Formula	Space group	Case	Functional	Remark	Result	experiment
Al₇P₂AsSb₄	R3m, rhombohedral	on the lattice of Ga7P2AsSb4	r²SCAN0	-	calculated minimum direct band gap 1.968 eV	-
SiC	P3m1	-1.5% uniaxial strain along [11-20]	DFT (PBEsol)	-	calculated band-gap energy 1.48 eV	unstrained SiC (6H, P63mc): band gap = 3.0 eV (298 K)
Mg₅CdIr₄Ag₂	I4/mmm, tetragonal	-	SevenNet-0 (machine-learned potential)	-	transverse sound velocity v_t of the polycrystalline aggregate 1.290 km/s; θ_D from the mean sound velocity 170.9 K	-
perovskite gadolinium scandate	-	+1% uniaxial strain along [100]	DFT (r2SCAN)	-	cell volume per atom 12.6 Å3/atom	unstrained GdScO3 (Pnma): volume = 12.47 Å³/atom (diffraction)
In₅N₃As₂	R-3m, rhombohedral	-	PET-OMat-S (machine-learned potential)	-	elastic modulus C44 48.15 GPa; VRH Poisson's ratio 0.344; polycrystalline longitudinal elastic wave velocity v_l 4.350 km/s; transverse sound velocity v_t of the polycrystalline aggregate 2.121 km/s; θ_D from the mean sound velocity 275.6 K	-
Ni₈Al₃C	P422, tetragonal	-	DFT (PBEsol)	-	elastic modulus C33 168.5 GPa; elastic modulus C44 23.91 GPa; VRH Poisson's ratio 0.398; polycrystalline longitudinal elastic wave velocity v_l 5.400 km/s; transverse sound velocity v_t of the polycrystalline aggregate 2.221 km/s; θ_D from the mean sound velocity 335.7 K	-
Rb₂AuI	P4/mmm, tetragonal	-	BEEF-vdW	-	lowest optical phonon frequency at Γ (imaginary shown as negative) 32.08 cm-1	-
In₄AlAs₄Sb	R3m, rhombohedral	+1.5% shear strain between [1-100] and [11-20]	DFT (r2SCAN)	-	calculated minimum direct band gap 0.163 eV	-
W₂V₂Si₃Ge	Pm, monoclinic	on the lattice of W2Ti2Si3Ge	DFT (PBEsol)	-	λ 0.482; electronic mean free path at T = 300 K 3.825 nm	-
SrMgO₂	P4/nmm, tetragonal	on the lattice of BaMgO2	DD-r²SCANH	-	calculated band-gap energy 5.64 eV	-
AgHg₂InSe₄	I-42m, tetragonal	-	DFT (PBEsol)	-	cell volume per atom 28.1 Å3/atom	-
YTeH	P-6m2	-	r²SCAN+rVV10	-	formation energy per atom -1.38 eV/atom	-
dicobalt silicide	Fm-3m, cubic	-1% biaxial strain in the (001) plane	hybrid DFT (HSE06)	-	calculated band-gap energy 0.00 eV	unstrained Co2Si (Pnma): band gap = 0 eV (metallic, no gap)
Sr₃CaS₂O₂	Cmmm, orthorhombic	-	MACE-MPA-0+D3(BJ) (machine-learned potential)	-	formation energy per atom -2.42 eV/atom	-
strontium disilicide	P6₃/mmc, hexagonal	-	WC	doubtful: it includes the strain energy of another functional's geometry	energy difference ΔE with respect to the I41/amd phase 38.01 meV per atom	-
EuAgTeF	P4/nmm, tetragonal	on the lattice of EuAgSeF	hybrid DFT (HSE06)	without LO-TO splitting	maximum zone-center phonon frequency (no LO-TO splitting) 288 cm-1	-
In₄BPSb₄	R3m, rhombohedral	-	DFT (r2SCAN)	-	calculated band-gap energy 0.00 eV	-
Mn₃FeNi₂	P4/mmm, tetragonal	-1.5% biaxial strain in the (110) plane	PBEsol+DMFT	-	max. long-lived d moment (PM state) 3.517 μB; largest instantaneous d-shell magnetic moment 3.674 μB	-
Zn₅S₂Se₂Te	I-4m2, tetragonal	-	DFT (LDA)	doubtful: it includes the strain energy of another functional's geometry	formation energy per atom -0.66 eV/atom	-
Sn₂Si₂CGe₃	Cm, monoclinic	-	DFT (r2SCAN)	-	nearest-neighbor distance averaged over Sn atoms 2.275 Å	-
titanium dioxide(B)	-	-	DFT (PBEsol)	-	transverse sound velocity v_t of the polycrystalline aggregate 4.145 km/s; θ_D from the mean sound velocity 608.7 K	TiO2 (P42/mnm): Debye temperature = 781 K (from elastic constants, from Voigt-Reuss-Hill speeds of measured elastic constants); TiO2 (rutile, P42/mnm): transverse speed of sound = 5400 m/s, or 5.4 km/s (average value)
Ca₃Ir₂Au	P4/mmm, tetragonal	-	DFT (PBEsol)	-	VRH shear modulus G 34.43 GPa; VRH Young's modulus 90.31 GPa; elastic modulus C11 112.8 GPa; elastic modulus C12 57.01 GPa; elastic modulus C13 66.41 GPa; elastic modulus C33 114.0 GPa	-
Lu₂Sc₃In₂N₇	R3m, rhombohedral	-	DFT (PBEsol)	-	cell volume per atom 12.1 Å3/atom	-
MoNiAu₂	P4mm, tetragonal	-	DFT (PBEsol)	without LO-TO splitting	maximum zone-center phonon frequency (no LO-TO splitting) 256 cm-1	-
ScAgCd₂	Fm-3m, cubic	+0.8% biaxial strain in the (111) plane	rSCAN	-	calculated band-gap energy 0.00 eV	-
KTaO3	Cmmm	-	hybrid DFT (HSE06)	-	calculated band-gap energy 3.59 eV	KTaO3 (perovskite, Pm-3m): band gap = 3.6 eV
SnGeMoSiO6	R3	-	rVV10	-	cell volume per atom 14.4 Å3/atom	-
Ba₂C₂Te	C2/m, monoclinic	-	MS-PBEl	-	formation energy per atom -0.81 eV/atom	-
ZrNi₅	Cmmm, orthorhombic	+1.6% uniaxial strain along [010]	DFT (r2SCAN)	without LO-TO splitting	maximum zone-center phonon frequency (no LO-TO splitting) 259 cm-1	-
MgBi2O6	P42/mnm	+1% uniaxial strain along [001]	PET-OMat-S+D3(BJ) (machine-learned potential)	-	lowest optical phonon frequency at Γ (imaginary shown as negative) -105.2 cm-1	-
HfIrAu2	P4/mmm	-	PET-OMAD-S (machine-learned potential)	-	formation energy per atom -0.47 eV/atom	-
CSi₄	Imm2, orthorhombic	-	DFT (r2SCAN)	-	cell volume per atom 15.6 Å3/atom	-